## rock-salt lanthanum monosulfide
rev-vdW-DF2 results
density of states within about 0.2 eV of the Fermi energy: 0.595 states/eV per atom
average Fermi velocity: 6.692 10⁵ m/s
free-carrier plasma energy averaged over all directions: 5.645 eV
mean ρ0 × λ over crystal directions: 11.28 10⁻¹⁶ Ω m²

## Ag3Cu3Al2 [R-3m], -3.6% (0001) biaxial strain, out-of-plane dimension fixed
GGA-PBE results
remark: doubtful: the k-mesh, or the interpolation on it, may be too coarse
density of states within about 0.2 eV of the Fermi energy: 0.262 states/eV per atom

## Zr4C3N [Pm-3m]
GGA-PBE results
atomic volume: 12.8 Å^3/atom

## InGaAlN3 [P3m1]
GGA-PBEsol results
remark: doubtful
low-frequency dielectric constant: 11.5

## PbSc2TiO6 [R32], at 6 GPa
r²SCAN results
calculated electronic band gap: 1.60 eV

## NbAlB4 [Pmmm], biaxially strained by -1.2% in the (100) plane
LDA results
density of states within about 0.2 eV of the Fermi energy: 0.219 states/eV per atom

## InGaAlP3 [Imm2], biaxially strained by +3% in the (001) plane
GGA-PBEsol results
effective mass of electrons: 0.16 mₑ

## tantalum arsenide [I4_1md], keeping the TaP lattice
PET-MAD-S 1.6+D3(BJ) (machine-learned potential) results
incompressibility: 287 GPa

## WMoSe4 [P-6m2], +2% biaxial strain in the (0001) plane
rev-vdW-DF2 results
atomic volume: 21.2 Å^3/atom

## AgHgS [Cmcm]
AM05 results
maximum zone-centre vibrational frequency of the computational cell: 312.0 1/cm

## PbSnS2 [R-3m]
r²SCAN results
calculated electronic band gap: 0.16 eV
observed: PbSnS2 (Pnma): optical gap = 1.05 eV

## zirconium disulfide [Fm-3m]
GGA-PBEsol results
E_form: -1.37 eV/atom
observed: ZrS2 (P-3m1): formation enthalpy = -138 kcal/mol (298 K)

## Cr4GaTlC2 [P-6m2]
PET-OMat-S (machine-learned potential) results
remark: without LO-TO splitting
highest Γ-point phonon frequency: 641 1/cm

## CdZnW2O8 [P2]
LDA results
distance from zinc to the closest atom in its first coordination shell: 2.032 Å
longest Zn bond length in the first coordination shell: 2.231 Å

## C15 lanthanum dialuminide
GGA-PBE results
polycrystalline Poisson's ratio ν (Hill average): 0.217
polycrystalline longitudinal elastic wave velocity vl: 5.232 km/s
polycrystalline shear wave velocity: 3.145 km/s
Debye temperature (elastic): 366.8 K
observed: Debye temperature = 352 K (calorimetric, low-temperature heat capacity)

## Y2RhZn [P4/mmm], biaxially strained by +1.5% in the (001) plane
MACE-MPA-0 (machine-learned potential) results
atomic volume: 21.9 Å^3/atom

## Li2TaNbO6 [R3]
HSE06@PBE results
calculated electronic band gap: 6.00 eV

## BST50 [R3m]
GGA-PBEsol results
calculated electronic band gap: 2.13 eV
observed: Ba0.5Sr0.5TiO3 (alloy, Pm-3m): optical gap = 3.96 eV (film)

## hexagonal lanthanum bromide [P6_3/m], +2.4% (0001) biaxial strain, out-of-plane dimension fixed
GGA-PBEsol results
lowest zone-centre optic mode frequency (negative when imaginary): 66.82 1/cm
⟨ε∞⟩: 4.471
directionally averaged long-wavelength refractive index: 2.115
Δn (ne − no): 0.115
observed: LaBr3 (P63/m): refractive index = 2.05 (Ce-doped)

## SrPbZr2O6 [Pmm2]
WC results
remark: doubtful: it includes the strain energy of another functional's geometry
E_form: -2.94 eV/atom

## RhPt [P4/mmm], biaxially strained by +0.8% in the (110) plane
GGA-PBEsol results
atomic volume: 14.3 Å^3/atom

## chalcopyrite magnesium silicon arsenide
HSE06@PBE results
calculated electronic band gap: 1.75 eV
observed: band gap = 1.83 eV

## Ga2AsCl [Pmn2_1]
GGA-PBEsol results
longest Cl bond length in the first coordination shell: 2.565 Å

## cubic barium fluoride
GGA-PBE results
low-frequency dielectric constant: 9.0
observed: static permittivity = 7.33 (fluorite)

## V2Ni [Fm-3m], at 3 GPa
GGA-PBE results
remark: without LO-TO splitting
highest Γ-point phonon frequency: 234 1/cm

## GaAl6NAs6 [Imm2]
GGA-PBE results
effective mass of electrons: 0.11 mₑ

## TiCd [Pm-3m]
MACE-MPA-0 (machine-learned potential) results
atomic volume: 18.9 Å^3/atom
observed: TiCd (P4/nmm): volume = 18.88 Å³/atom (diffraction)

## Sr2TiMnO6 [P4/mmm]
GGA-PBE results
remark: not the ground state; doubtful: it includes the strain energy of another functional's geometry
E_form: -2.80 eV/atom

## KGdMo2O6 [P4/mmm]
GGA-PBE results
remark: doubtful
density of states within about 0.2 eV of the Fermi energy: 0.654 states/eV per atom
degree of spin polarisation around EF: -48.21 %

## Sn3GeS4 [Cm]
LDA results
lowest zone-centre optic mode frequency (negative when imaginary): -50.94 1/cm

## Pb2MgH6 [I4/mmm]
GGA-PBEsol results
E_form: 0.28 eV/atom

## SnGe2SiO8 [Cmm2]
vdW-DF-cx results
effective mass of electrons: 0.22 mₑ